According to vdW-DF-cx+U, MnSc2S2Se2 (P1) has a maximum spin magnetic moment on a single atom of 4.540 μ_B. At the RPA@r2SCAN level, trigonal Rh3Ag2Sb (P-3m1) shows a formation energy per atom of -0.06 eV atom⁻¹. According to r²SCAN, rhombohedral CdTl4Sb4S (R3m) has a frequency of the lowest Γ-point optical mode (negative values denote imaginary frequencies) of 18.31 cm^-1. At the r2SCAN+D3(BJ) level, monoclinic K2AlInO4 (P2/m) shows a formation energy per atom of -2.21 eV atom⁻¹. According to MACE-MPA-0 (machine-learned potential), tetragonal LaFe2C2 (I4/mmm) ((001) plane strained biaxially by +4.5%) has an E_strain of 34.93 meV per atom and a mean biaxial stress (tension positive) of 10.11 GPa. At the HSE06 level, hexagonal AlCu (P6/mmm) (ε_[1-100] = -2.4%, uniaxial) shows a cell volume per atom of 15.0 Å3/atom. Experiment gives unstrained AlCu (C2/m) a volume of 14.03 Å³/atom (diffraction). According to rMS-RPBEl, hexagonal AsTeBr (P63mc) has a CBM effective mass of 0.27 mₑ. At the r²SCAN level, tetragonal ordered PdIn0.5Ga0.5 (P4/mmm) shows a formation energy per atom of -0.57 eV atom⁻¹.